formula & symmetry & case & method & remark & result & lab value \\
\hline
FeGe(OH)6 & P1 & - & r²SCAN & in the model cell's axes, which needn't be the real crystal's & elastic tensor component C11 162 GPa; elastic tensor component C12 39.2 GPa; elastic tensor component C13 43.5 GPa; elastic tensor component C33 178 GPa; elastic tensor component C44 39.0 GPa; elastic tensor component C66 41.5 GPa & - \\
wurtzite InN & - & - & r²SCAN+D3 & - & V/N 15.4 A^3/atom & volume = 15.39 Å³/atom (diffraction) \\
orthorhombic NaScSe2O6 & Pnma, no. 62 & - & revTPSS & - & V/N 14.6 A^3/atom & volume = 14.24 Å³/atom (298 K, diffraction) \\
orthorhombic VNa3B6O13 & P212121, no. 19 & - & HSE & it relaxed far from the starting structure & formation energy from the elements -2.47 eV atom⁻¹ & - \\
rocksalt SmS & Fm-3m, no. 225 & 4f electrons in the valence & B3LYP & - & polycrystalline shear modulus G 33.5 GPa; isotropic modulus of elasticity E 81.2 GPa; ν_iso 0.210; elastic tensor component C11 108 GPa; elastic tensor component C12 15.7 GPa; elastic tensor component C13 15.7 GPa & shear modulus = 36.5 GPa (NaCl type, polycrystal), Young's modulus = 88.18 GPa (NaCl type, polycrystal), Poisson's ratio = 0.208 (NaCl type, polycrystal), C11 = 120 GPa (cubic), C12 = 11 GPa (cubic) \\
galena (PbS) & Fm-3m, no. 225 & - & vdW-DF2 & negative for an imaginary frequency, though too near zero to be told from a real one; without LO-TO splitting & highest phonon wavenumber at q = 0 (without LO–TO splitting) -19 1/cm & highest zone-centre phonon = 65.04 cm⁻¹ (300 K, zone-centre TO phonon) \\
CuSiO3·H2O dioptase & - & - & vdW-DF2 & - & spin magnetic moment of Cu 0.61 μ_B & - \\
Fe2MnSi & Fm-3m & - & rev-vdW-DF2 & in its own antiferromagnetic order & net magnetization 0.00 μB/atom & saturation moment per atom = 0.4625 μB (2 K, spontaneous magnetization) \\
Fe2GeO4 & Fd-3m & - & AM05 & - & a-axis lattice constant 8.343 Å & a = 8.411 Å (spinel) \\
α-Dy & - & - & rVV10 & - & longitudinal acoustic velocity (v_L) 3.00 km/s; v_T 1.72 km/s; Debye temperature 180 K & longitudinal speed of sound = 3000 m/s (hcp), transverse speed of sound = 1720 m/s, Debye temperature = 186 K \\
6H-perovskite MgBa3Sb2O9 & - & - & r²SCAN & - & electronic contribution to the dielectric constant 3.69 & - \\
α-FeP4 & P21/c, no. 14 & - & optB86b-vdW & - & a-axis lattice constant 4.615 Å; b 13.671 Å; length of lattice vector c 7.001 Å; β angle 101.55 degrees & - \\
Sn2P2Se6 & P21/c & on the r2SCAN+rVV10 structure & DD-r²SCANH with spin-orbit coupling & - & theoretical minimum direct band gap 1.95 eV & band gap = 1.73 eV (single crystal) \\
BaCoF4 & Cmc21 & - & GGA-PBEsol & of the electrons alone, at long wavelengths & refraction index 1.81; n_max − n_min 0.133 & - \\
Al2Be3Si6O18 beryl & - & - & PBE0 & - & elastic tensor component C33 290 GPa; elastic tensor component C44 65.6 GPa; elastic tensor component C66 89.6 GPa & C33 = 283.4 GPa (hexagonal, single crystal, 298 K), C44 = 66.1 GPa (hexagonal, single crystal, 298 K), C66 = 97.25 GPa (beryl) \\
hauerite (MnS2) & - & - & LDA & - & theoretical band gap 0.00 eV & band gap = 2.0 eV (approximate value quoted from Zhou et al.) \\
BIBO (BiB3O6) & - & - & BLYP & it relaxed far from the starting structure & electronic contribution to the dielectric constant 3.26 & electronic permittivity = 2.9 (monoclinic, single crystal, along b, 300 K, polarized IR reflectivity) \\
tetragonal Hg6Cs2S7 & P42nm, no. 102 & - & HSEsol & - & theoretical minimum direct band gap 1.41 eV & band gap = 1.61 eV \\
rocksalt MgS & - & - & HSE & - & electronic contribution to the dielectric constant 4.95 & electronic permittivity = 5.11 (rock-salt) \\
monoclinic VAg3O4 & - & - & r²SCAN+D3 & - & formation energy from the elements -1.25 eV atom⁻¹ & - \\
apatite Ca5P3O12F & - & - & r²SCAN & - & formation energy from the elements -3.26 eV atom⁻¹ & formation enthalpy = -6872.2 kJ/mol, or -3.3917 eV/atom (fluorapatite, 298 K) \\
antifluorite SnMg2 & Fm-3m, no. 225 & - & revPBE & - & V/N 27.0 A^3/atom & volume = 25.73 Å³/atom (diffraction) \\
mullite-type Fe4Bi2O9 & - & - & revPBE & in its own antiferromagnetic order & net magnetization 0.00 μB/atom & - \\
tetragonal InCsCl3 & I4/m, no. 87 & - & HSEsol & - & formation energy from the elements -1.60 eV atom⁻¹ & - \\
ErPt2 & Fd-3m & - & RPBE & - & formation energy from the elements -1.09 eV atom⁻¹ & formation enthalpy = -323.3 kJ/mol (powder, direct synthesis calorimetry) \\
trigonal MnI2 & P-3m1, no. 164 & - & r²SCAN+rVV10 & - & V/N 33.4 A^3/atom & - \\
tetragonal MnNa2Ge2Se6 & I4/mcm, no. 140 & - & PBE+U & - & formation energy from the elements -0.66 eV atom⁻¹ & - \\
cubic CeB6 & Pm-3m, no. 221 & - & RPBE & - & elastic tensor component C33 461 GPa; elastic tensor component C44 70.4 GPa; elastic tensor component C66 70.4 GPa & C44 = 78 GPa (experiment of Nakamura et al. 1994) \\
tetragonal MnGeP2 & I-42d, no. 122 & - & r²SCANh & - & theoretical minimum direct band gap 2.26 eV & - \\
fluorite-type CoSi2 & Fm-3m & - & GGA-PBEsol & - & V/N 12.5 A^3/atom & volume = 12.87 Å³/atom (diffraction) \\
IrAs3 & Im-3 & - & LDA & - & a-axis lattice constant 8.433 Å & a = 8.467 Å \\
NaCl-type NaI & - & - & B3LYP & - & theoretical minimum direct band gap 4.91 eV & band gap = 6.0 eV \\